DFT results

With r2SCAN+D3(BJ), we obtain for triclinic C7H9NO2Se (P1) (remark: doubtful) a harmonic average of the effective mass of holes over crystal directions of 3.742 m_e.
Calculations on ErPdAs (F-43m) with MS-B86bl yield a DOS near E_F (about ±0.2 eV) of 2.467 states/eV per atom, a mean Fermi velocity ⟨v_F⟩ of 0.430 10⁵ m/s, a spin polarization near E_F of -95.51 % and a maximum local spin moment of 2.776 μB.
Calculations on tetragonal TaRh2Al (P4/mmm) (under uniaxial strain of -1% in the [110] direction) with optB88-vdW yield a calculated electronic band gap of 0.00 eV.
With r2SCAN+D3(BJ), we obtain for tetragonal CH4N2Se (P-421m) (remark: doubtful) a harmonic average of the effective mass of holes over crystal directions of 2.182 m_e.
Calculations on tetragonal ZnV2O4 (I41/amd) (pressure: 2 GPa) with PBEsol+DMFT yield a maximum PM-phase persistent d-shell moment of 1.870 μB and a highest instantaneous on-site magnetic moment of the d electrons of 2.126 μB.
Calculations on triclinic C5H10N2O7P2 (P-1) with HSE06+D3 yield a longest C–neighbour distance in the first coordination sphere of 1.532 Å.
Calculations on rhombohedral ordered InAs0.25Sb0.75 (R3m) (lattice fixed to that of In4PSb3) with GGA-PBEsol yield a DOS near E_F (about ±0.2 eV) of 0.044 states/eV per atom.
Calculations on HfVMo2N2 (Amm2) with PBEsol+DMFT yield a maximum PM-phase persistent d-shell moment of 0.170 μB, a highest instantaneous on-site magnetic moment of the d electrons of 1.778 μB and a ratio of the quasiparticle effective mass to the band mass of 1.201.
With GGA-PBEsol, we obtain for tetragonal Sn4HgSe5 (I4/m) a calculated electronic band gap of 0.00 eV.
With GGA-PBEsol, we obtain for SrBi2SnO6 (R3) an average electron effective mass of 1.20 m_e.
With HSE06, we obtain for tetragonal WCo4Al3 (I4/mmm) a calculated electronic band gap of 0.00 eV.
Calculations on VAu4 (C2/m) with r2SCAN-L yield a DOS near E_F (about ±0.4 eV) of 0.575 states/eV per atom and a maximum local spin moment of 2.215 μB. Experiment gives VAu4 (I4/m) an ordered moment of 1 μB (for V, pulsed-field magnetization).
With MACE-MPA-0 (machine-learned potential), we obtain for tetragonal CeTi2B2 (I4/mmm) a cell volume per atom of 14.1 Å³ per atom.
Calculations on PdNi5 (C2/m) (no spin) with r²SCAN (remark: doubtful: it includes the strain energy of another functional's geometry) yield a ΔE relative to the ferromagnetic (FM) start of 131.6 meV per Ni atom.
With GGA-PBEsol, we obtain for orthorhombic Ru2NiSn3 (Cmmm) (lattice fixed to that of Fe2NiSn3) a DOS near E_F (about ±0.2 eV) of 0.784 states/eV per atom, a G_Hill of 76.78 GPa, a Young's modulus (Voigt–Reuss–Hill average) of 206.6 GPa, a maximum local spin moment of 0.411 μB, a Poisson's ratio (Voigt–Reuss–Hill average) of 0.345 and a longitudinal wave speed c_L in a polycrystal of 5.678 km s⁻¹.
With LDA, we obtain for MgRhCo2C (P4/mmm) (+0.75% biaxial strain in the (001) plane) (remark: doubtful: the smearing may have much effect on the result) a magnetization M of 0.11 μ_B/atom.
With PET-OMat-S (machine-learned potential), we obtain for cubic FeIr3 (Pm-3m) (under uniaxial strain of +2.25% in the [110] direction) a strain energy per atom of 8.018 meV atom⁻¹ and a uniaxial stress (+ tensile, − compressive) of 7.954 GPa.
Calculations on monoclinic Y4FeRuCo2 (Pm) with optB88-vdW yield a DOS near E_F (about ±0.2 eV) of 0.986 states/eV per atom, a spin polarization near E_F of -31.66 % and a maximum local spin moment of 1.299 μB.
Calculations on Ba2RuFeO6 (P4/mmm) (P4/mmm order with 67% unlike pairs) with r²SCAN yield a DOS near E_F (about ±0.4 eV) of 0.173 states/eV per atom, a spin polarization near E_F of 4.67 %, a maximum local spin moment of 3.929 μB and a ΔE relative to the Fm-3m configuration of 24.84 meV atom⁻¹.
With GGA-PBEsol, we obtain for BaCaMn4Sb4 (Pm) (on the lattice of BaCaMn4Bi4) a mean nearest-neighbor separation of 2.831 Å and an avg. 1NN shell distance (Sb site) of 2.761 Å.
Calculations on tetragonal NiRu4 (I4/mmm) with MS0 (remark: doubtful: it includes the strain energy of another functional's geometry) yield a formation enthalpy of 0.16 eV/atom.
With GGA-PBEsol, we obtain for trigonal Au5Sn4Bi (P3m1) a formation enthalpy of -0.05 eV/atom.
With PET-OMat-S (machine-learned potential), we obtain for tetragonal Sc2CrNi9 (P4/mmm) a formation enthalpy of -0.27 eV/atom.
With PET-MAD-S 1.6 (machine-learned potential), we obtain for monoclinic CaCu2SiSe3Te (Cm) (Cm configuration, 54% heteroatomic pairs) a cell volume per atom of 24.1 Å³ per atom.